DFT results

Crystal & Space group & Case & Method & Remark & net magnetization [μB per atom] & measured \\
\hline
Fe3Co2 intermetallic & - & film with its surfaces parallel to the (0001) planes, roughly 8 Å in thickness, a {111} face of the cubic parent, outermost cobalt substituted with platinum & PBE & - & 2.1 & - \\
chromium bromide (CrBr3) & R-3 & freestanding sheet, 1 layer thick & LDA & - & 0.8 & - \\
CoRu intermetallic & - & film with its surfaces parallel to the (001) planes, thickness of about 12 Å, with substitution of the outermost Ru by Al & PBEsol & - & 0.3 & - \\
barium ruthenium tin oxide (Ba2RuSnO6) & Fm-3m & - & PBE & - & 0.2 & - \\
lead iron tantalum oxide (Pb2FeTaO6) & P4/mmm & - & PBEsol & not the ground state & 0.4 & - \\
L12 PtNi3(111) slab & Pm-3m & film 6.3 angstroms in thickness & PBE & doubtful & 0.7 & - \\
chromium selenide (CrSe) & P6_3/mmc & (11-20) surface plane, film 3.7 angstroms in thickness & PBE & not the ground state & 1.7 & - \\
MnNiO2 & P4/mmm & - & PBE & not the ground state; doubtful & 1.6 & - \\
Fe3Sn & Fm-3m & - & SCAN & - & 1.8 & Fe3Sn (P63/mmc): saturation moment per atom = 1.7 μB (single crystal, 2 K, SQUID magnetometry) \\
L12 TiCo3(111) slab & - & film 10.2 angstroms in thickness & PBEsol & - & 0.7 & - \\
ScTaRuFe intermetallic & P4mm & (110) surface plane, film 4.4 angstroms in thickness & PBEsol & - & 0.3 & - \\
manganese vanadium oxide (Mn2V2O7) & C2/m & - & HSE06 & - & 0.9 & - \\
barium cobalt arsenide (BaCo2As2) & I4/mmm & - & r2SCAN & - & 0.2 & - \\
Mn2FeCo5 intermetallic & I4/mmm & - & PBE & - & 2.1 & - \\
CoAgAl2 & P4/mmm & (110) surface, 8.1 Å film & PBEsol & - & 0.0 & - \\
TiNbO4 & Pnc2 & - & PBEsol & - & 0.2 & - \\